First-principles data

Q: What does DFT (PBE) give for ordered Ge₀.₅Si₂.₅N₄ [Pm, no. 6]?
A: The lattice constant a is 7.723 Å, the lattice constant b is 2.957 Å, the lattice constant c is 7.746 Å, the density is 3.517 g/cm³, the mean distance to the nearest neighbour is 1.751 Å and the β of the conventional cell is 119.8 °.

Q: What does DFT (PBE) give for ordered PbZr₀.₅Ti₀.₅O₃ [P4mm, no. 99] (uniaxially strained by -1% along [110])?
A: The lattice constant a is 5.633 Å, the lattice constant c is 4.507 Å, the density is 7.542 g/cm³, the mean distance to the nearest neighbour is 2.037 Å, the longest distance from Zr to its first shell of neighbours is 2.103 Å and the mean transverse strain is 0.667 %.

Q: What does rVV10 give for ScNbZr2F6 [Amm2] (at 1.5 GPa)?
A: The lattice constant a is 5.884 Å, the lattice constant b is 3.225 Å, the lattice constant c is 14.85 Å, the density is 5.117 g/cm³ and the mean distance to the nearest neighbour is 2.230 Å.

Task: estimate the rev-vdW-DF2 result for ordered Si₁.₅Sn₀.₅C [P3m1, no. 156] (under 4 GPa pressure).
Answer: lattice constant a 3.056 Å, lattice constant c 10.49 Å, density 4.444 g/cm³, mean distance to the nearest neighbour 2.021 Å, shortest distance from C to its first shell of neighbours 1.855 Å and longest distance from C to its first shell of neighbours 1.912 Å

Task: estimate the DFT (PBEsol) result for Bi1 Li1 Nb1 O6 Sc1 [Pm, no. 6].
Answer: lattice constant a 4.216 Å, lattice constant b 3.925 Å, lattice constant c 8.041 Å, density 5.615 g/cm³, mean distance to the nearest neighbour 1.970 Å and β of the conventional cell 91.50 °

Task: estimate the DFT (PBEsol) result for Sb (antimony) [Pm3̄m, no. 221] (under 1 GPa pressure).
Answer: lattice constant a 3.047 Å, density 7.147 g/cm³, mean distance to the nearest neighbour 3.047 Å, shortest distance from Sb to its first shell of neighbours 3.047 Å, longest distance from Sb to its first shell of neighbours 3.047 Å and change in volume -1.589 %
When Sb (Pm-3m) at ambient pressure is measured, a = 3.16 Å (diffraction). When Sb (hexagonal, R-3m) at ambient pressure is measured, the density is 6.69 g/cm³ (293 K).

Q: What does DFT (PBE) give for Cr1 Na1 Se2 [C2/m, no. 12] (under 1 GPa pressure) (remark: not the ground state)?
A: The lattice constant a is 6.417 Å, the lattice constant b is 3.752 Å, the lattice constant c is 7.187 Å, the density is 4.693 g/cm³, the mean distance to the nearest neighbour is 2.660 Å and the shortest distance from Na to its first shell of neighbours is 2.964 Å.

Q: What does r2SCAN meta-GGA give for CdSnO₃ (cadmium metastannate) [C2/m, no. 12] (uniaxially strained by +1.2% along [010])?
A: The lattice constant a is 12.10 Å, the lattice constant b is 3.295 Å, the lattice constant c is 7.218 Å, the density is 6.738 g/cm³, the mean distance to the nearest neighbour is 2.054 Å and the shortest distance from Sn to its first shell of neighbours is 1.984 Å.
As measured, unstrained CdSnO3 (perovskite type, Pnma) has a density of 7.615 g/cm³ (X-ray cell volume).

Task: estimate the DFT (PBE) result for Co4Pt2TiNiAl8 [Imm2].
Answer: lattice constant a 6.561 Å, lattice constant b 7.975 Å, lattice constant c 8.031 Å, density 7.495 g/cm³, mean distance to the nearest neighbour 2.496 Å and shortest distance from Ni to its first shell of neighbours 2.435 Å

Task: estimate the DFT (PBEsol) result for Al1 B1 N2 [Pmc2₁, no. 26] (uniaxially strained by +1% along [100]).
Answer: lattice constant a 2.845 Å, lattice constant b 5.007 Å, lattice constant c 4.549 Å, density 3.373 g/cm³, mean distance to the nearest neighbour 1.660 Å and shortest distance from Al to its first shell of neighbours 1.845 Å

Q: What does PBE+U give for Cr2 K2 O5 Rb2 [P2₁/c, no. 14]?
A: The lattice constant a is 6.535 Å, the lattice constant b is 6.285 Å, the lattice constant c is 10.40 Å and the β of the conventional cell is 104.8 °.

Q: What does DFT (PBEsol) give for C3 Ge1 Si4 [P4̄m2, no. 115]?
A: The lattice constant a is 3.208 Å, the lattice constant c is 9.591 Å, the density is 3.719 g/cm³ and the mean distance to the nearest neighbour is 1.958 Å.